Simulation summary

According to rev-vdW-DF2, a two-dimensional crystal of Janus PtSSe (layer count 3) (remark: doubtful) has an electron affinity χ of 5.8 eV.

At the PBE level, hexagonal intermetallic Na2AgSn [P63/mmc, hexagonal] shows a mean density of states in a window of roughly ±0.2 eV centred on E_F of 0.556 states/eV per atom.

According to LDA, C16 Zr2Ni has a mean density of states in a window of roughly ±0.2 eV centred on E_F of 1.061 states/eV per atom.

At the PBE level, orthorhombic ordered Sn0.25Si0.75(100) [Pmma, orthorhombic] (H-terminated 8.0 Å slab) shows a surface energy referenced to the bulk and molecular H2 of 0.104 J/m2.

According to PBEsol, Ge replacing As (Ge_As) (next to 3 Al and 1 In) in orthorhombic InAl2As3 (indium aluminum arsenide) [C222, orthorhombic] (1-in-12 replacement) has a unit-cell edge length a of 5.786 angstrom, a unit cell dimension b of 17.59 angstrom, a c-axis length of 5.799 angstrom, an average distance from the dopant site to its 4 nearest neighbors of 2.508 angstrom and a lattice volume change on a per-atom basis of 0.380 %.

At the PBE level, hcp Os(10-11) (d_slab = 12.5 Å) shows a calculated band gap E_g of 0.0 eV. Experiment gives bulk Os (P63/mmc) a band gap of 0 eV (a metal, no gap).

According to PBE+D3(BJ), a neutral Sb vacancy (V_Sb) (next to 1 Ga and 3 In) in trigonal In2GaSb3 (indium gallium antimonide) [P3m1, trigonal] (24-atom cell, μ_i = μ_i(pure element)) (remark: doubtful: it includes the strain energy of another functional's geometry) has an E_f of 2.0 eV.

According to r²SCAN, hexagonal ordered Sn1.5Si1.5N4 [P-6, hexagonal] has a unit-cell edge length a of 8.218 angstrom and a c-axis length of 3.144 angstrom.

According to PBEsol, triclinic In4Ga2As3P3 [P1, triclinic] (remark: doubtful: it relaxed to a cell whose proportions differ from the given one's by over 8%) has a m_h* (harmonic average over directions) of 0.050 m_0 and a mixing energy relative to In2GaP3 and In2GaAs3 in the Imm2 structure of 8.856 meV atom⁻¹.

At the r²SCAN level, a neutral Sr-on-K antisite (Sr_K) in cubic KSrNbPO6 [F-43m, cubic] (40-atom cell, μ_i = μ_i(pure element)) shows an E_f of -1.4 eV.

At the r²SCAN+rVV10 level, a sheet of TiMo3Te8 [Pm] (2 layers) (remark: doubtful) shows a work function φ of 5.1 eV.

At the RPBE level, zincblende Sn0.5Si0.5 shows a V/N of 29 A^3/atom.

According to LDA, tetragonal intermetallic Mn2ZnAl(110) [P4/mmm, tetragonal] (d_slab = 3.8 Å) has a work function φ of 4.3 eV.

At the PBE level, a neutral Hf-on-Zr antisite (Hf_Zr) in a sheet of ordered Hf0.5Zr0.5S2 (36-site supercell) shows an ionization energy of 6.3 eV.

At the MACE-MPA-0 (machine-learned potential) level, monoclinic intermetallic Co2Cu [C2/m, monoclinic] shows a wavenumber of the lowest-lying optical phonon at the Brillouin zone centre (negative if imaginary) of 121.4 cm-1.

According to r²SCAN, Zn replacing Al (Zn_Al) (site 2 of 3) in D023 ZrAl3 [I4/mmm, tetragonal] (3.33% Zn substitution) has a mean density of states in a window of roughly ±0.4 eV centred on E_F of 0.258 states/eV per atom.

At the PBEsol level, tetragonal intermetallic InBi(100) [P4/nmm, tetragonal] (d_slab = 4.9 Å) (remark: doubtful) shows a mean density of states in a window of roughly ±0.2 eV centred on E_F of 0.238 states/eV per atom.

According to PBEsol+D3(BJ), CdCl2 [P-4m2] has a V/N of 26 A^3/atom. Measurements on CdCl2 (R-3m) find a volume of 24.94 Å³/atom (diffraction).

At the r²SCAN level, In substituting for Cd (12-fold site) in KCd13 [Fm-3c] (1 in 26) (remark: doubtful: the k-mesh, or the interpolation on it, may be too coarse) shows a mean density of states in a window of roughly ±0.4 eV centred on E_F of 0.199 states/eV per atom.

According to revPBE, Bi substituting for Se in Mg4TeSe3 [P-43m] (1 in 12) has a calculated largest gap near E_F of 1.026 eV and a calculated E_gap (HOMO-LUMO) of 0.000 eV.

At the LAK level, Pt substituting for Cr in NaCrSe2 [R-3m] (25% Pt) (remark: doubtful: the moment doesn't fit the electron count, so bands are partly filled on this k-mesh) shows a net magnetic moment of the simulation cell (spin only) of 8.123 μB and a largest on-site spin moment of 3.087 μB.

According to r²SCAN, rhombohedral Ga2CO(11-20) [R3m, rhombohedral] (d_slab = 8.2 Å) has a surface energy σ of 1.3 J/m2.

According to MACE-MPA-0 (machine-learned potential), the (11-20) surface of InGa4P5 [R3m] (7.8 Å film) has a surface energy σ of 0.6 J/m2.

According to PBEsol, N substituting for O in calcite-type InBO3 [R-3c] (16.7% N) has a calculated E_gap (HOMO-LUMO) of 0.609 eV.

According to PET-OMAD-S (machine-learned potential), a (001) slab of tetragonal Sc2AlN3 (scandium aluminum nitride) [I4/mmm, tetragonal] (d_slab = 13.0 Å) has a surface energy σ of 1.1 J/m2.

According to PBE, a neutral Al vacancy (V_Al) in orthorhombic ordered Ga0.75Al0.25As [Amm2, orthorhombic] (32-site supercell) has an avg. 1NN radial relaxation around the defect (+ outward, − inward) of -0.197 angstrom and a maximum host-atom displacement of 0.224 angstrom.

According to r²SCAN, a (010) slab of orthorhombic NbW2MoSi8 (niobium tungsten molybdenum silicide) [Cmmm, orthorhombic] (d_slab = 4.0 Å) has a calculated band gap E_g of 0.0 eV.

According to LDA, the (11-20) surface of In4NP2As [R3m] (10.2 Å film) has an ionization energy of 5.1 eV.

According to RPBE, MgZnO2 [P4/mmm] has a V/N of 10 A^3/atom.

According to HSE06@PBE, InGaP2 [Pm] has a calculated largest gap near E_F of 1.591 eV and a calculated E_gap (HOMO-LUMO) of 1.591 eV. In experiments on InGaP2 (alloy, F-43m), the band gap is 1.9 eV (295 K).

According to PBEsol, the (100) surface of ZrNiSi2 [Pmn21] (5.8 Å film) has a mean density of states in a window of roughly ±0.2 eV centred on E_F of 0.646 states/eV per atom.

At the PBEsol level, Sn replacing Sb (Sn_Sb) in geversite (PtSb2) (1-in-16 replacement) shows a mean density of states in a window of roughly ±0.4 eV centred on E_F of 0.247 states/eV per atom.